Calculated properties

revPBE gives In3Sb2As (P3m1) a theoretical E<sub>gap</sub> of 0.0 eV.

vdW-DF-cx gives Zr<sub>2</sub>SSe<sub>3</sub> (P3m1, trigonal) a theoretical E<sub>gap</sub> of 0.0 eV.

HSE06@PBE gives SnGeSi2O8 (Cmmm) (at 20 GPa) a theoretical E<sub>gap</sub> of 5.5 eV.

DFT (PBEsol) predicts that CuPt-ordered InGaAs2 (R3m) (+1.6% biaxial strain in the (0001) plane) (remark: doubtful: the gap is so narrow that the bands may be crossed or inverted) has a theoretical E<sub>gap</sub> of 0.1 eV. Experimentally, unstrained Ga0.5In0.5As (alloy, F-43m) has a band gap of 0.81 eV.

DFT (PBEsol) gives AlTaO<sub>4</sub> (Cmmm, orthorhombic) (under biaxial strain of +2% in the (100) plane) a theoretical E<sub>gap</sub> of 1.9 eV.

HSE06@PBE predicts that Mg4SnSiO8 (P2/m) has a theoretical E<sub>gap</sub> of 5.1 eV.

r²SCANh predicts that BeSeO<sub>4</sub> (I-4, tetragonal) (constrained to the BeSO<sub>4</sub> lattice) has a theoretical E<sub>gap</sub> of 6.2 eV.

DFT (PBE) predicts that Ga7AlSb8 (P3m1) (remark: doubtful: the gap is so narrow that the bands may be crossed or inverted) has a theoretical E<sub>gap</sub> of 0.1 eV.

revPBE predicts that TaAl (P4/mmm, tetragonal) (+1% uniaxial strain parallel to [001]) has a theoretical E<sub>gap</sub> of 0.0 eV. In experiments on unstrained TaAl (phase not stated), the band gap is 0 eV (metallic, no gap).

GW (G₀W₀@PBE) gives stishovite (SiO<sub>2</sub>) (P4<sub>2</sub>/mnm, tetragonal) (+3% uniaxial strain parallel to [100]) a theoretical E<sub>gap</sub> of 7.8 eV. In experiments on unstrained SiO2 (P42/mnm), the optical gap is 8.75 eV (single crystal, 290 K, optical absorption threshold).

DFT (r2SCAN) predicts that YZr<sub>2</sub>Ni<sub>3</sub>Al<sub>3</sub> (Ima2, orthorhombic) has a theoretical E<sub>gap</sub> of 0.0 eV.

DFT (r2SCAN) predicts that Ge<sub>2</sub>ZrTiO<sub>6</sub> (P4/mmm, tetragonal) has a theoretical E<sub>gap</sub> of 1.4 eV.